Simulation summary

Calculations on PtSnSe(100) (Pca2_1) (12.5-Å-thick slab) with mBEEF yield an electron work function of 4.88 eV.

With BEEF-vdW, we obtain for the (10-10) surface of Y6GaSn2 (P-62m) (14.2 Å film) an electron work function of 3.15 eV.

Calculations on LaNiCuGa(11-20) (R3m) (6.3-Å-thick slab) with DFT (r2SCAN) yield an electron work function of 3.48 eV.

Calculations on a thin (001)-oriented layer of Ba2LaO3 (thickness: approx. 12 Å, indexing: ordered cell, substitution: Sr for outermost Ba) with DFT (LDA) yield an electron work function of 2.80 eV.

With rVV10, we obtain for MnP-type IrSi(010) (9.7-Å-thick slab) an electron work function of 5.02 eV. As measured, IrSi (Pnma) has a work function of 5.08 eV (photoemission in UHV).

With hybrid DFT (HSE06), we obtain for the (100) surface of MgLaIrGe2 (I-4m2) (10.4 Å film) an electron work function of 3.68 eV.

With DFT (LDA), we obtain for MgSc4AgZn2(11-20) (R-3m) (11.9-Å-thick slab) an electron work function of 3.22 eV.

Calculations on the (11-20) surface of CuInSn (R-3m) (6.7 Å film) with vdW-DF-cx yield an electron work function of 4.13 eV.

Calculations on Ta8Rh(100) (I4/mmm) (9.7-Å-thick slab) with EV93 yield an electron work function of 3.44 eV.

With DFT (r2SCAN), we obtain for MgYPd4Sn2(10-10) (R-3m) (5.3-Å-thick slab) an electron work function of 3.84 eV.

Calculations on a nanosheet of IrPt2S6 (C2/m) (number of layers: 1) with rev-vdW-DF2 yield an electron work function of 5.92 eV.

With hybrid DFT (HSE06), we obtain for YbPb(101) (P4/mmm) (11.0-Å-thick slab) an electron work function of 3.73 eV.

Calculations on WRhPt(110) (I4mm) (11.7-Å-thick slab) with mTASK yield an electron work function of 4.35 eV.

With DFT (PBEsol), we obtain for PtCuAl3(11-20) (P3m1) (8.4-Å-thick slab) an electron work function of 4.71 eV.

Calculations on a (101) film of Ta5W4Zn (about 13 Å thick ({510} on the underlying cubic axes), with Nb for the outermost Ta) with HISS yield an electron work function of 3.90 eV.

With DFT (PBEsol), we obtain for NiAgCu2In2(11-20) (P3m1) (4.4-Å-thick slab) an electron work function of 4.31 eV.

With vdW-DF3-opt2, we obtain for YAu2(001) (I4/mmm) (8.9-Å-thick slab) an electron work function of 4.96 eV.

With r2SCAN+SOC, we obtain for NbMoN(101) (P4/nmm) (11.4-Å-thick slab) an electron work function of 4.35 eV.

Calculations on a nanosheet of 1T-PtSe2 (P-3m1) (4 layers thick) with DFT (LDA) (remark: doubtful) yield an electron work function of 4.96 eV.

With DFT (r2SCAN), we obtain for a thin (110)-oriented layer of GaSnBi (about 12 Å thick, with zinc in place of the outermost gallium) an electron work function of 4.15 eV.

Calculations on VAu8(110) (I4/mmm) (6.2-Å-thick slab) with DFT (PBEsol) (remark: not the ground state) yield an electron work function of 5.08 eV.

Calculations on a thin (100)-oriented layer of TaNb8 (about 10 Å thick, with vanadium in place of the outermost niobium) with DFT (r2SCAN) yield an electron work function of 3.52 eV.

With SG4, we obtain for MgLaCuGa2(100) (I-4m2) (6.4-Å-thick slab) an electron work function of 3.40 eV.

Calculations on ScZr2Zn3(101) (P4/mmm) (12.4-Å-thick slab) with hybrid DFT (HSE06) yield an electron work function of 3.56 eV.